{"compound": "α-CF4", "space_group": "C2/c", "experiment": "a = 8.435, b = 4.32, c = 8.48 Å (diffraction, on the paper's own axes)", "method": "HSE06+D3", "unit-cell edge length a [Å]": 8.475, "cell length b [Å]": 4.284, "unit cell dimension c [Å]": 8.363, "ρ [g/cm³]": 2.212, "mean NN distance [Å]": 1.325, "∠(a, c) of the conventional cell [deg]": 119.5}
{"compound": "C48H26N20", "space_group": "P-1", "system": "at 3 GPa", "experiment": "C48H26N20 (P-1): a = 6.886, b = 10.615, c = 14.45 Å (single crystal, 200 K, single-crystal X-ray diffraction, on the paper's own axes)", "method": "rVV10", "unit-cell edge length a [Å]": 6.505, "cell length b [Å]": 10.01, "unit cell dimension c [Å]": 13.81, "ρ [g/cm³]": 1.674, "mean NN distance [Å]": 1.161, "smallest first-neighbour distance of nitrogen [Å]": 1.028}
{"compound": "Ta2MoPd9", "space_group": "P4/mmm", "method": "PBEsol", "unit-cell edge length a [Å]": 3.916, "unit cell dimension c [Å]": 11.73, "ρ [g/cm³]": 13.07, "mean NN distance [Å]": 2.721, "smallest first-neighbour distance of palladium [Å]": 2.692, "distance from Pd to its farthest first-shell neighbor [Å]": 2.806}
{"compound": "Sc3Ni", "space_group": "Cmcm", "method": "r2SCAN", "unit-cell edge length a [Å]": 3.326, "cell length b [Å]": 11.18, "unit cell dimension c [Å]": 8.961, "ρ [g/cm³]": 3.860, "mean NN distance [Å]": 2.602, "smallest first-neighbour distance of scandium [Å]": 2.579}
{"compound": "MnFeCo4Ga2", "space_group": "R3m", "system": "+1.2% biaxial strain in the (11-20) plane", "method": "PBEsol", "unit-cell edge length a [Å]": 4.011, "unit cell dimension c [Å]": 39.65, "ρ [g/cm³]": 8.857, "mean NN distance [Å]": 2.426, "smallest first-neighbour distance of gallium [Å]": 2.417, "distance from Ga to its farthest first-shell neighbor [Å]": 2.918}
{"compound": "C13H16Ru", "space_group": "P2_12_12_1", "system": "at 4 GPa", "experiment": "C13H16Ru (P212121): a = 7.83, b = 11.043, c = 12.354 Å (150 K, diffraction, on the paper's own axes)", "method": "HSE06+D3", "unit-cell edge length a [Å]": 7.305, "cell length b [Å]": 10.29, "unit cell dimension c [Å]": 11.48, "ρ [g/cm³]": 2.104, "mean NN distance [Å]": 1.128, "smallest first-neighbour distance of carbon [Å]": 1.074}
{"compound": "PtAuNiGa", "space_group": "P4/nmm", "method": "PBEsol", "unit-cell edge length a [Å]": 3.934, "unit cell dimension c [Å]": 7.283, "ρ [g/cm³]": 15.34, "mean NN distance [Å]": 2.646}
{"compound": "RbRaF6", "space_group": "Pm-3", "method": "r2SCAN", "unit-cell edge length a [Å]": 5.190, "ρ [g/cm³]": 5.055, "mean NN distance [Å]": 2.257}
{"compound": "Mn7Pd9", "space_group": "I4/mmm", "method": "PBEsol", "remark": "not the ground state", "unit-cell edge length a [Å]": 8.141, "unit cell dimension c [Å]": 6.941, "ρ [g/cm³]": 9.691, "mean NN distance [Å]": 2.618, "smallest first-neighbour distance of palladium [Å]": 2.590, "distance from Pd to its farthest first-shell neighbor [Å]": 3.241}
{"compound": "CaF2", "space_group": "Fm-3m", "system": "+1% uniaxial strain along [111]", "experiment": "unstrained CaF2 (Fm-3m): a = 5.462 Å (X-ray powder diffraction standard); unstrained CaF2 (cubic, Fm-3m): density 3.18 g/cm³ (293 K)", "method": "HSE06", "unit-cell edge length a [Å]": 5.474, "ρ [g/cm³]": 3.161, "mean NN distance [Å]": 2.365, "smallest first-neighbour distance of calcium [Å]": 2.365, "distance from Ca to its farthest first-shell neighbor [Å]": 2.387, "average strain perpendicular to the loading direction [%]": -0.322}
{"compound": "InAlPAs", "space_group": "I41md", "method": "r2SCAN", "unit-cell edge length a [Å]": 5.298, "unit cell dimension c [Å]": 11.36, "ρ [g/cm³]": 5.161, "mean NN distance [Å]": 2.589}
{"compound": "PdNi7Si8", "space_group": "Cm", "system": "+2% biaxial strain in the (010) plane", "method": "r2SCAN", "unit-cell edge length a [Å]": 11.54, "cell length b [Å]": 6.446, "unit cell dimension c [Å]": 5.321, "ρ [g/cm³]": 6.227, "mean NN distance [Å]": 2.290, "smallest first-neighbour distance of nickel [Å]": 2.260}